First-principles data

Fe6Co (No. 139) was studied in PBEsol+SOC, where its calculated band gap equals 0.00 eV. Within PBEsol+DMFT, the (11-20) ilmenite-type NiTiO3 surface (t_film = 5.0 Å) (remark: not the ground state) is found to have a long-time d-shell moment in the paramagnet (maximum over sites) of 1.879 Bohr magnetons and a largest equal-time local magnetic moment of any d shell of 1.916 Bohr magnetons. Within r2SCAN, a neutral As vacancy (V_As) (site 1 of 5) in In4Ga2As5Sb (No. 1) (24-atom supercell) is found to have an average nearest-neighbor outward relaxation at the defect site of -0.170 Å and a largest displacement of a host atom of 0.832 Å. Within PBEsol, the (010) M'-type DyTaO4 surface (t_film = 10.9 Å) (remark: not the ground state) is found to have a largest local magnetic moment (spin contribution) of 4.852 Bohr magnetons. ordered Ta0.5Nb0.5Pt2 (No. 65) was studied in r2SCAN+SOC, where its DOS within ~0.4 eV of E_F equals 0.403 states/eV per atom. Sn2GeSi9 (No. 156) was studied in OFR2, where its DOS within ~0.4 eV of E_F equals 0.097 states/eV per atom. Within r2SCAN, In2Ga2P3As (Cm) is found to have a lattice parameter a of 15.07 Å, a b of 4.042 Å, a lattice parameter c of 6.998 Å and a β (conventional cell) of 117.7 deg. Ag2CuSn (No. 123) was studied in optB88-vdW, where its DOS within ~0.4 eV of E_F equals 0.307 states/eV per atom. Within r2SCAN, a Ge-on-Al substitution (Ge_Al) (next to 8 Al and 4 Mo) in TaTiMo2Al12 (No. 69) (site fraction 1/24) is found to have a lattice parameter a of 7.633 Å, a b of 7.602 Å, a lattice parameter c of 16.80 Å, a mean dopant–neighbour distance over the 12 closest atoms of 2.770 Å and a change in cell volume per atom of 0.333 %. Y3RhPd2Sn3 (No. 189) was studied in mBEEF (remark: doubtful: it includes the strain energy of another functional's geometry), where its ΔE_f equals -1.10 eV per atom. Mn3FeB2C2 (No. 6) was studied in PBEsol, where its magnetic moment equals 0.70 μ_B/atom. Ta2Mo2CN (No. 164) was studied in PBEsol (remark: without LO-TO splitting), where its maximum zone-center phonon frequency (no LO-TO splitting) equals 686 1/cm. Within PBEsol, a (110)-cut slab of WCu4Al3 (approximately 8 Å thick) is found to have a workfunction of 4.48 eV. Ca4PdAu3Al4Ge4 (No. 160) was studied in PBEsol, where its DOS within ~0.4 eV of E_F equals 0.282 states/eV per atom. Within vdW-DF-C09, a neutral Cd-on-Pb antisite in PbCdSnS3 (P3m1) (24-atom cell, from the pure elements) (remark: doubtful: it includes the strain energy of another functional's geometry) is found to have a formation energy E_f of 0.28 eV. A Sb-on-P substitution (Sb_P) (next to 2 Hf and 4 Zr) in ordered Hf0.25Zr0.75P (No. 221) (site fraction 1/16) was studied in HSE06, where its substitutional energy equals 2.14 eV. A Zn-on-Al substitution (Zn_Al) (site 1 of 2) in Sc9Al3O2 (No. 164) (site fraction 1/6) was studied in r2SCAN, where its substitutional energy equals 0.36 eV. Within HSE06, Cu2ZnSiO4 (No. 12) is found to have a smallest interatomic separation of 1.756 Å. V substituting for Ni in CuAl2-type Ta2Ni (I4/mcm) (1 in 8) was studied in HISS, where its DOS within ~0.4 eV of E_F equals 0.643 states/eV per atom. Co substituting for Ga in GaS (R-3m) (1 in 14) was studied in DD-r2SCANH (remark: doubtful), where its calculated widest DOS gap near the Fermi level E_F equals 1.194 eV. As measured, GaS (3-layer polytype, R-3m) has a band gap of 2.55 eV (film, room-temperature photoluminescence). Within OFR2, a neutral Lu-on-Sr antisite defect (Lu_Sr) (site 1 of 3) in Sr3Lu4O9 (No. 146) (32-atom supercell, elemental reference states) (remark: doubtful: it includes the strain energy of another functional's geometry) is found to have a formation energy E_f of 1.01 eV. Within LDA, a Se-on-Ga substitution (Se_Ga) (3-fold site) in FeGa3 (No. 136) (site fraction 1/24) (remark: doubtful: the moment doesn't fit the electron count, so bands are partly filled on this k-mesh) is found to have a net spin magnetic moment per cell of 0.591 Bohr magnetons and a largest local magnetic moment (spin contribution) of 0.203 Bohr magnetons. A neutral O vacancy (next to 5 Mg and 1 Zn) in Mg6VZnO8 (P4/mmm) (32-atom cell) was studied in PBEsol, where its DOS within ~0.4 eV of E_F equals 0.073 states/eV per atom, its spin polarization near E_F equals 84.56 %, its net spin magnetic moment per cell equals 5.979 Bohr magnetons and its largest local magnetic moment (spin contribution) equals 2.261 Bohr magnetons. Within rVV10, RhTeBr (No. 12) (remark: without LO-TO splitting) is found to have a maximum zone-center phonon frequency (no LO-TO splitting) of 221 1/cm. An Al-on-vanadium substitution (Al_V) in alpha-V2O5 (No. 59) (site fraction 1/8) was studied in HSE06, where its calculated widest DOS gap near the Fermi level E_F equals 2.733 eV, its calculated HOMO-LUMO gap equals 2.733 eV, its net spin magnetic moment per cell equals 2 Bohr magnetons and its largest local magnetic moment (spin contribution) equals 1.363 Bohr magnetons. Experimentally, undoped V2O5 (orthorhombic, Pmmn) has an optical gap of 2.2 eV (single crystal, optical absorption edge). Within r2SCAN+rVV10, Mo substituting for Cr (6-fold site) in Cr3AgO8 (P-1) (1 in 9) is found to have a net spin magnetic moment per cell of 9 Bohr magnetons and a largest local magnetic moment (spin contribution) of 2.422 Bohr magnetons. The (010) surface of Rb4Au2O (C2/m) (4.3 Å film) was studied in PBEsol, where its conduction band minimum below the vacuum level equals 1.04 eV. the (100) ZrRhPdAl surface (No. 119) (t_film = 8.3 Å) was studied in r2SCAN, where its E_surf equals 1.80 J/m². Within MACE-MPA-0 (machine-learned potential), the (100) CaNiCN surface (No. 129) (t_film = 8.6 Å) is found to have an E_surf of 1.09 J/m². InSb2O4Cl (No. 123) was studied in HSE12, where its E_onset (α = 10 μm⁻¹) equals 4.391 eV, its R(589 nm) equals 15.81 %, its refractive index at 589 nm equals 2.320, its optical constant k at λ = 589 nm equals 0.000, its refractive index at 193 nm equals 2.952 and its optical constant k at λ = 193 nm equals 1.222. Within HSE06, InAsSnS (No. 160) is found to have a calculated band gap of 0.00 eV. Within evGW@r2SCAN, a Te-on-S substitution (Te_S) (next to 2 Sn and 1 Zr) in ZrSn3S4Se4 (No. 12) (site fraction 1/8) is found to have a calculated widest DOS gap near the Fermi level E_F of 0.569 eV and a calculated HOMO-LUMO gap of 0.569 eV.